Simulation summary

| Compound | Space group | Case | Functional | Remark | Result | measured |
|---|---|---|---|---|---|---|
| tetragonal Ga3 La1 Sc2 | P4/mmm | +1.6% (001) biaxial strain | vdW-DF-cx | - | DOS within ~0.2 eV of EF 0.518 states/eV per atom; ΔE vs. the undeformed cell 3.504 meV/atom; average in-plane stress (σxx + σyy)/2 (tensile > 0) 1.550 GPa | - |
| monoclinic Cs2 Pb1 Se4 Zn2 | C2/m | - | BLYP | - | calculated minimum direct energy gap 1.647 eV | - |
| monoclinic Ba2BiSbO6 | - | +1% [100] uniaxial strain | HSE | - | calculated minimum direct energy gap 3.932 eV | - |
| Sb2O3 | P-1 | - | rVV10 | - | atomic volume 20.1 Å³/atom | Sb2O3 (Fd-3m): volume 17.17 Å³/atom (diffraction) |
| orthorhombic Au2 Mo1 Ta1 | Cmmm | - | r²SCAN | - | atomic volume 16.7 Å³/atom | - |
| rhombohedral Al4 Cd1 Sb4 Te1 | R3m | - | mBEEF | - | atomic volume 30.4 Å³/atom | - |
| monoclinic Ag1 Al1 S1 Se1 | Cc | - | r²SCAN | - | theoretical density 4.470 g/cm3; average nearest-neighbor distance ⟨dNN⟩ 2.366 Å; a 8.289 Å; length of lattice vector b 8.304 Å; c 6.678 Å; conventional unit cell angle β 127.4 degrees | - |
| Nb3In | Pm-3n | -1% biaxial strain in the (110) plane | r²SCAN+SOC | - | atomic volume 18.7 Å³/atom | unstrained Nb3In (Pm-3n): volume 18.64 Å³/atom (diffraction) |
| Mo | - | - | LDA | - | DOS within ~0.2 eV of EF 0.642 states/eV per atom; mean Fermi speed 7.777 10⁵ m/s; unscreened plasma energy averaged over polarisation directions 8.646 eV; ⟨ρλ⟩ (orientational average) 6.017 10⁻¹⁶ Ω m² | plasma energy 7.46 eV (Drude fit by eye to infrared optical constants); Mo (Im-3m): product of resistivity and mean free path 6.2 10⁻¹⁶ Ω m² (film, 295 K, by Fuchs' model, Fuchs-Sondheimer fit of resistivity against thickness) |
| rhombohedral C2 Cr2 Nb1 | R-3m | +1.5% [1-100] uniaxial strain | SevenNet-l3i5 (machine-learned potential) | without LO-TO splitting | highest optical phonon frequency at Γ 689 1/cm | - |
| monoclinic Ga2 In2 S1 Te3 | Pm | - | r²SCAN+D3(BJ) | doubtful | effective mass of electrons 0.22 mₑ | - |
| trigonal Al2 N2 Ti3 V1 | P3m1 | - | HISS+SOC | - | calculated energy gap 0.00 eV | - |
| orthorhombic Ir1 O4 Ru1 | Cmmm | - | mBEEF | - | atomic volume 10.5 Å³/atom | - |
| tetragonal Mg1 Pd2 Pt1 | P4/mmm | - | optPBE-vdW | without LO-TO splitting | highest optical phonon frequency at Γ 248 1/cm | - |
| Nb8Ag | I4/mmm | +1% biaxial strain in the (001) plane | WC | - | DOS within ~0.2 eV of EF 0.998 states/eV per atom | - |
| rhombohedral F3 O3 Rb3 Te1 | R3 | - | HSE12s+SOC | - | calculated energy gap 5.05 eV | - |
| trigonal Ca1 O8 Re2 | P-3m1 | - | r²SCAN+rVV10 | - | direction-averaged hole mass mh (harmonic mean) 3.090 mₑ | - |
| Ge3C | P-6m2 | - | optB86b-vdW | doubtful | DOS within ~0.2 eV of EF 0.187 states/eV per atom | - |
| tetragonal S3 Te1 Zn4 | I-42m | - | LDA | - | direction-averaged hole mass mh (harmonic mean) 0.290 mₑ | - |
| tetragonal Ag1 Ba1 Ga2 Zn1 | I-4m2 | - | r²SCAN | - | atomic volume 22.7 Å³/atom | - |
| tetragonal Ag1 Ga2 W1 | P4/mmm | - | SCAN | doubtful | mean Fermi speed 7.302 10⁵ m/s | - |
| monoclinic Ca1 S4 Sn2 Sr1 | P2/m | - | optB86b-vdW | - | calculated energy gap 1.21 eV | - |
| trigonal Nb2 Re1 S8 Zr1 | P3m1 | +0.8% (0001) biaxial strain | LDA | - | calculated energy gap 0.00 eV | - |
| tetragonal Nb1 P1 Si1 | P4/nmm | sheared by +4.5% between the [001] and [110] axes | r²SCAN | without LO-TO splitting | highest optical phonon frequency at Γ 457 1/cm | - |
| Y6BiO12 | R-3 | - | HISS | - | DOS within ~0.4 eV of EF 0.443 states/eV per atom | - |
| Hf3Se2 | I4/mmm | - | LDA | - | DOS within ~0.4 eV of EF 0.405 states/eV per atom | - |
| rhombohedral F6 Hg1 Pd1 | R-3 | - | r²SCAN | doubtful | direction-averaged hole mass mh (harmonic mean) 3.075 mₑ | - |
| gray As | R-3m | -3% [11-20] uniaxial strain, lateral dimensions fixed | GAM | - | DOS within ~0.2 eV of EF 0.097 states/eV per atom | - |
| rhombohedral Al3 Ta2 W1 | R-3m | - | rev-vdW-DF2 | - | DOS within ~0.2 eV of EF 0.617 states/eV per atom | - |
| tetragonal Al1 Cu1 V1 | I4mm | with the lattice vectors of TaCuAl | GGA-PBEsol | - | ρλ along the c-axis 37.86 10⁻¹⁶ Ω m² | - |
| tetragonal Si3 Y4 Zn1 | P4/mmm | - | rSCAN | - | DOS within ~0.2 eV of EF 0.731 states/eV per atom | - |
| monoclinic F6 Se1 Sr1 | C2/m | - | r²SCAN | - | E_f -2.61 eV/atom | - |